Calculated properties

tetragonal ordered Ba0.5Sr0.5GeN2 (#82) by AM05 -> atomic volume 15.2 Å³/atom
half-Heusler GeIrTa by PET-MAD-S 1.6 (machine-learned potential) -> atomic volume 18.0 Å³/atom
orthorhombic AgPd8Zn2 (#71) by PET-OMat-S (machine-learned potential) -> atomic volume 15.7 Å³/atom
Cd3Zn2Se2Te3 (R3m) by r2SCAN meta-GGA -> atomic volume 29.9 Å³/atom
tetragonal ordered CdSn0.5Si0.5P2 (#82) by SevenNet-l3i5 (machine-learned potential) -> atomic volume 23.9 Å³/atom
monoclinic Al2As3In6N4P (#8) by DFT (PBEsol) -> atomic volume 21.7 Å³/atom
L12 TiPt3 (Pm-3m) by MEAM (force field) -> atomic volume 15.3 Å³/atom; vs observed: volume = 14.80 Å³/atom (diffraction)
monoclinic ordered Hf0.5Zr1.5CN (#12) by r2SCAN meta-GGA -> atomic volume 12.4 Å³/atom
monoclinic BiIn2SbTe6 (#6) by rev-vdW-DF2 -> atomic volume 32.5 Å³/atom
orthorhombic In3LaMgPt (#51) by DFT (PBEsol) -> atomic volume 22.6 Å³/atom
SnGe2 (I-4m2) by MACE-MPA-0 (machine-learned potential) -> atomic volume 26.9 Å³/atom
hexagonal Bi (#194) by GAM (remark: doubtful: it relaxed to a cell whose proportions differ from the given one's by over 8%) -> atomic volume 50.8 Å³/atom; vs observed: Bi (R-3m): volume = 34.99 Å³/atom (4 K, diffraction)
orthorhombic CuF2SSb (#63) by PET-MAD-S 1.6 (machine-learned potential) -> atomic volume 17.3 Å³/atom
Na6CrFeSi2C2O14 (Pm) by HISS (remark: not the ground state) -> atomic volume 11.5 Å³/atom
tetragonal ordered InAs0.25P0.25Sb0.5 (#82) by DFT (PBEsol) -> atomic volume 30.5 Å³/atom
orthorhombic ordered LaSe1.5S0.5 (#44) by MACE-MPA-0+D3(BJ) (machine-learned potential) -> atomic volume 27.7 Å³/atom